Calculations on GaAlN2 (space group P-4m2) with HSE yield a computed minimum direct band gap of 4.07 eV, a ρ of 4.76 g/cm^3 and a ΔE vs. competing phases of 21 meV atom⁻¹. With rev-vdW-DF2, we obtain for thallium antimony telluride (TlSbTe2) (space group R-3m) a computed minimum direct band gap of 0.08 eV. With HSE, we obtain for cesium tin fluoride (CsSnF3) (space group R3c) a computed minimum direct band gap of 4.77 eV. Calculations on Zn2Mo3O8 (space group P63mc) with HSE yield a computed minimum direct band gap of 2.93 eV. In experiments on it, the smallest direct gap is 1.9 eV (single crystal, photoelectrochemical photocurrent spectrum). Calculations on CsSnSiH (space group P3m1) with HSE yield a computed minimum direct band gap of 1.47 eV and a ρ of 4.16 g/cm^3. With HSE, we obtain for 3C-silicon carbide (space group F-43m) a computed minimum direct band gap of 5.72 eV, a ρ of 3.24 g/cm^3 and a ΔE vs. competing phases of -275 meV atom⁻¹. When it is measured, the smallest direct gap is 6.0 eV (cubic, 300 K) and the density is 3.21 g/cm³ (β, cubic, theoretical). With r²SCAN, we obtain for AgPbMgF5 (space group Pm) a computed minimum direct band gap of 3.67 eV. With HSE, we obtain for KNaAg2Cl4 (space group Cmmm) a computed minimum direct band gap of 2.92 eV. Calculations on BaNb2O4 (space group Pbcm) with HSE yield a computed minimum direct band gap of 1.52 eV. With HSE, we obtain for InGa3Se4 (space group R3m) a computed minimum direct band gap of 1.56 eV. With r2SCAN+D4, we obtain for cadmium iodate (Cd(IO3)2) (space group P21/c) a computed minimum direct band gap of 3.41 eV. With r2SCANh, we obtain for Sr2GeS4 (space group P21) a computed minimum direct band gap of 3.69 eV and a ρ of 3.49 g/cm^3. Measurements on Sr2GeS4 (monoclinic, P21/m) find a density of 3.51 g/cm³. With HSE, we obtain for RbSO2F (space group P21/m) a computed minimum direct band gap of 5.80 eV. With HSE, we obtain for AgAuI2Cl2 (space group C2/c) a computed minimum direct band gap of 1.73 eV. Calculations on Rb2Ge2O5 (space group C2/c) with HSE yield a computed minimum direct band gap of 5.09 eV. With r²SCAN, we obtain for sodium tetrachlorozincate (Na2ZnCl4) (space group I-42m) a computed minimum direct band gap of 5.17 eV.